According to DFT (PBE), a sheet of HfSnS4 has an ionization potential of 6.62 eV. At the revPBE level, CoNiSi (F-43m) (using the PtNiSi cell parameters) shows a net spin moment of 0.66 Bohr magnetons per atom. At the MACE-MPA-0 (machine-learned potential) level, Ge2Sb2Se2Te3 (Cm) (+2.4% (001) biaxial strain, out-of-plane dimension fixed) shows a strain-induced change in total energy of 6.607 meV per atom and a ⟨σ_∥⟩ (tension positive) of 1.253 GPa. According to WC, Hf2ZrTiO8 (P2/m) has a m_h* (harmonic average over directions) of 1.903 m_0. At the DFT (PBEsol) level, CuAl3 (Cmmm) shows a formation energy from the elements of -0.05 eV per atom. According to HSE06@PBE, Ba2ZrSnO6 (C2/m) (on the lattice of Pb2ZrSnO6) has a calculated direct band gap of 5.617 eV. As measured, unstrained BaZr0.5Sn0.5O3 (alloy, Pm-3m) has a band gap of 4.2 eV (UV-vis diffuse reflectance at room temperature). At the DFT (PBE) level, Co4HfTaSi4 (Cmmm) shows a ρ_calc of 9.007 g/cm3, an average nearest-neighbor distance of 2.349 Å, a lattice constant a of 5.197 Å, a lattice constant b of 9.659 Å, a lattice parameter c of 5.197 Å and a mean distance d_avg of the 16 nearest atoms from the Ta site of 2.937 Å. According to PET-OMat-S (machine-learned potential), Ga2AlAs3 (Cc) has a G_VRH of 39.38 GPa, a modulus of elasticity (Hill average) of 97.45 GPa, a highest phonon frequency at q = 0 for the cell used in the calculation of 340.7 cm⁻¹ and a ΔE vs. Imm2 order of 0.047 meV per atom. At the MACE-MPA-0 (machine-learned potential) level, MoAl2B2 (Imm2) shows a volume per atom of 12.3 A^3/atom. According to DFT (PBEsol), Mg3Ag2S4 (P-43m) has a bulk modulus B_0 of 58 GPa. According to DFT (PBE), LuCdGe (P63mc) has a ρ_calc of 9.252 g/cm3, an average nearest-neighbor distance of 2.876 Å, a lattice constant a of 4.726 Å, a lattice parameter c of 6.682 Å and a mean distance d_avg of the 7 nearest atoms from the Cd site of 2.987 Å. According to bond-order (force field), CdZn2Te3 (C222_1) (+2.25% (100) biaxial strain) has a volume per atom of 30.0 A^3/atom. At the MACE-MPA-0 (machine-learned potential) level, La2CuSi (P4/mmm) shows a formation energy from the elements of -0.34 eV per atom. According to DFT (PBE), Sc2CoGe2 (C2/m) has a formation energy from the elements of -0.75 eV per atom. According to MACE-MPA-0 (machine-learned potential), ScGe2TaO6 (Pmm2) has a formation energy from the elements of -2.32 eV per atom. According to DFT (PBEsol), ilmenite-type MnNiO3 (R-3) (-2.4% biaxial strain in the (11-20) plane) has a maximum spin magnetic moment on a single atom of 2.397 μB and a ⟨σ_∥⟩ (tension positive) of -9.583 GPa. Experimentally, unstrained MnNiO3 (R-3) has an ordered moment of 2.2 μB (for Mn, neutron diffraction).